Computed values

crystal; space group; system; method; remark; result; lab value
marcasite-type nickel diantimonide; -; (010) surface plane, 12.8-Å-thick slab; r2SCAN; -; work function Φ 4.64 eV; -
ZrHfS₂Se₂; P3̄m1, #164; -; r2SCAN0; -; "calculated largest gap near EF 1.769 eV; calculated occupied-unoccupied gap 1.769 eV"; -
GaAlN₂; Pmc2₁, #26; (010) surface plane, 16.3-Å-thick slab; PBE0@PBE; -; conduction band minimum below the vacuum level 2.72 eV; -
Pb₂SnSe₂Te; Imm2, #44; (010) surface plane, 6.2-Å-thick slab; PBEsol; -; VBM depth below vacuum 4.20 eV; -
Cu3Au-type NaPb₃; -; -; r2SCAN; -; density of states within about 0.4 eV of the Fermi energy 0.404 states/eV per atom; -
ZrMoTeO₈; P3m1, #156; 2D sheet, layer count 1; PBE; doubtful; conduction band minimum below the vacuum level 5.84 eV; -
HfAuGa; P6̄m2, #187; (112̄0) surface plane, 4.5-Å-thick slab; vdW-DF2; -; work function Φ 4.44 eV; -
SnMoS4; Pmmn; -; PBE+D3(BJ); -; "cell length a 3.346 Å; unit-cell edge length b 11.52 Å; c-axis length 6.212 Å; calculated density 4.757 g/cm3; nearest-neighbor distance averaged over all atoms 2.446 Å; average layer spacing d_avg 5.759 Å"; -
Mg₂Be₄PN₃; Cm, #8; -; PET-OMAD-S (machine-learned potential); -; "Voigt–Reuss–Hill shear modulus 82.48 GPa; polycrystalline Young's modulus (Hill) 204.2 GPa; highest phonon frequency at q = 0 for the cell used in the calculation 894.9 cm-1; formation energy referenced to the P3̄m1 phases of MgBe₂N₂ and MgBe₂P₂ 187.3 meV/atom; Voigt-Reuss-Hill Poisson ratio ν_VRH 0.238; longitudinal sound velocity vl (polycrystalline) 9.336 km s⁻¹"; -
SnGeSi₂O₈; Cmmm, #65; neutral O-site vacancy (next to 1 O, 2 Si and 1 Sn), 24-atom cell, μi = μi(pure element); MACE-MPA-0 (machine-learned potential); -; defect formation energy 3.84 eV; -
GaAlPAs; Pmm2, #25; neutral As self-interstitial, 32-atom cell, μi = μi(pure element); PBEsol; -; defect formation energy 3.40 eV; -
In2AlSb3; I-4m2; (100) surface, 6.9 Å film; PBEsol+D3(BJ); -; surface formation energy 0.77 J/m²; -
fcc indium metal; -; (001) surface plane, 21.1-Å-thick slab; PBEsol; doubtful; density of states within about 0.2 eV of the Fermi energy 0.455 states/eV per atom; -
trinickel nitride; P6₃22, #182; -; r2SCAN; -; density of states within about 0.4 eV of the Fermi energy 0.645 states/eV per atom; -
ZnCdC₂O₆; R3̄, #148; -; PBE+D3(BJ); -; electron band mass 0.73 mₑ; -
VTaNbC3; Imm2; (010) surface, 4.4 Å film; PBEsol; -; density of states within about 0.2 eV of the Fermi energy 0.438 states/eV per atom; -
Al₄In₂PAs₅; Pm, #6; -; PET-MAD-S 1.6 (machine-learned potential); -; "Voigt–Reuss–Hill shear modulus 34.82 GPa; polycrystalline Young's modulus (Hill) 88.66 GPa; highest phonon frequency at q = 0 for the cell used in the calculation 403.0 cm-1; formation energy referenced to the Pm phases of In₆PAs₅ and Al₆PAs₅ 14.24 meV/atom; Voigt-Reuss-Hill Poisson ratio ν_VRH 0.273; empirical Vickers hardness estimate 5.258 GPa"; -
TaNbN₂; P6̄m2, #187; -; PBEsol; -; "cell length a 2.928 Å; c-axis length 5.729 Å; calculated density 11.78 g/cm3; nearest-neighbor distance averaged over all atoms 2.213 Å; separation of the closest pair of atoms 2.211 Å"; -
Nb₂V₂CN₃; Imm2, #44; -; PBEsol; -; average volume per atom 9.7 A^3/atom; -
B1 common salt; -; (110) surface plane, 9.9-Å-thick slab; PBEsol; -; conduction band minimum below the vacuum level 1.89 eV; NaCl (Fm-3m): electron affinity 0.5 eV
hexagonal WSi2; P6222; (11-20) surface, 5.3 Å film; HSEsol; -; calculated bandgap 0.00 eV; WSi2 (hexagonal, P6222): band gap 0.4 eV (film, resistivity vs temperature)
Y₄AgHg₂In; R3̄m, #166; (112̄0) surface plane, 10.3-Å-thick slab; PBEsol; -; density of states within about 0.2 eV of the Fermi energy 1.157 states/eV per atom; -
W₄SeTe₇; Cm, #8; Sb-on-Te substitution (site 4 of 7), doped with 7.14% antimony; rVV10; -; "cell length a 28.99 Å; unit-cell edge length b 3.567 Å; c-axis length 6.149 Å; average distance from the dopant site to its 3 nearest neighbors 2.803 Å; ΔV/V (per-atom volumes) -0.322 %"; -
MgSe; -; (11-20) film, about 8 Å thick, with Te for the outermost Se; r2SCAN; -; calculated minimum direct band gap 3.323 eV; -
Heusler TiFe₂Sn; -; (110) surface plane, 8.4-Å-thick slab; PBEsol; -; work function Φ 4.41 eV; -
Sc3Ga2N5; C2/m; -; PBE; -; electron band mass 0.48 mₑ; -
Ga3Ge2; R-3m; (10-11) surface, 10.5 Å film; PBE; -; work function Φ 4.09 eV; -
H₂P₂ZrO₆; -; neutral P-site vacancy in a sheet, 33 atoms per supercell; PBE; -; "calculated largest gap near EF 2.470 eV; calculated occupied-unoccupied gap 0.579 eV"; -
ScBiSb2Se2Te4; -; sheet; WC; -; calculated bandgap 0.87 eV; -
Ge2SSe; P21/m; sheet, 1 layer; HSE06@PBE; -; calculated bandgap 1.72 eV; bulk Ge2SSe (alloy, Pnma): band gap 1.28 eV (optical absorption)
In5As4Sb; I-4; -; PW91; -; calculated occupied-unoccupied gap 0.000 eV; -
SnSi2Ge3; Imm2; -; PBE; without LO-TO splitting; highest optical phonon frequency at Γ 383 cm-1; -